Calculated properties

Os₃Hf₄Si (Im3̄m) by DFT-r2SCAN => crystallographic density Dx 15.82 g/cm3, energy above the lowest-energy combination of other phases 246 meV/atom, cohesive energy of the solid 7.37 eV/atom, electronic density of states at the Fermi level N(EF) 0.59 per eV per atom
diantimony trioxide (Iba2) by DFT-r2SCAN => volume 17 Å³/atom; vs experimental value: Sb2O3 (Fd-3m): volume 17.17 Å³/atom (diffraction)
lead metavanadate (Pnma) by derived from G0W0@HSE06 => ΔEg (G₀W₀ − HSE06) 0.58 eV
Cs3CuFeO4 (C2/c) by DFT-r2SCAN => volume 21 Å³/atom
Fe₂NaF₆ (Cm) by r2SCAN+rVV10 => maximum local magnetic moment 3.73 μB, Js 0.00 T, spin polarization ratio at the Fermi energy (absolute value) 4 %
ZrSc₂As₂Se₂ (C2/m) by r2SCAN+rVV10 => crystallographic density Dx 5.10 g/cm3, energy above the lowest-energy combination of other phases 64 meV/atom, cohesive energy of the solid 5.29 eV/atom, electronic density of states at the Fermi level N(EF) 0.14 per eV per atom
OsFeNi₂O₆ (R3) by r2SCAN+U => maximum local magnetic moment 3.84 μB, Js 0.23 T, energy of the lowest non-ferromagnetic order relative to the ferromagnetic state -23 meV per magnetic atom
AuLiI₂ (P3₂21) by r2SCAN+rVV10 => crystallographic density Dx 5.91 g/cm3
CoCuO₂ (C2/m) by r2SCAN+U => crystallographic density Dx 6.46 g/cm3, energy above the lowest-energy combination of other phases 40 meV/atom
silver vanadium oxide (Cm) by DFT-r2SCAN => formation energy per atom -2.1 eV/atom
Al₂CuPN₄ (I4̄2m) by r2SCANh => calculated band gap 2.8 eV
RhI2Br (C2/m) by DFT-HSE06 => calculated Eg^dir 2.13 eV
Al₂Hf₆O (I4/mmm) by DFT-r2SCAN => K0 132 GPa
MnCa₂I₆ (R3̄) by r2SCAN+rVV10 => total magnetic moment per atom 0.0 μB/atom
ZrNbRu2As2 (P-4m2) by DFT-PBEsol => total magnetic moment per atom 0.0 μB/atom
TlFrGeBr₆ (F4̄3m) by HSEsol => calculated Eg^dir 1.83 eV, calculated SOC-corrected band gap 1.73 eV, crystallographic density Dx 5.61 g/cm3, energy above the lowest-energy combination of other phases 36 meV/atom
Mn₂BaN₂ (P3̄m1) by DFT-r2SCAN => volume 15 Å³/atom
Li5AlO4 (Pmmn) by DFT-r2SCAN => calculated Eg^dir 5.79 eV
SnKAs (P4̄3m) by DFT-r2SCAN => crystallographic density Dx 4.06 g/cm3, energy above the lowest-energy combination of other phases 118 meV/atom, cohesive energy of the solid 2.71 eV/atom
Mn2TiSn (Fm-3m) by r2SCAN+rVV10 => total magnetic moment per atom 1.3 μB/atom
Ba2Ir3Cd (R-3m) by DFT-r2SCAN => calculated band gap 0.0 eV
tantalum diantimonide (C2/m) by DFT-PBE => total magnetic moment per atom 0.0 μB/atom
CoLi₃H₆ (P2₁/c) by DFT-PBE => volume 7 Å³/atom
VCoPb₂O₅ (Pnma) by r2SCAN+U => crystallographic density Dx 8.38 g/cm3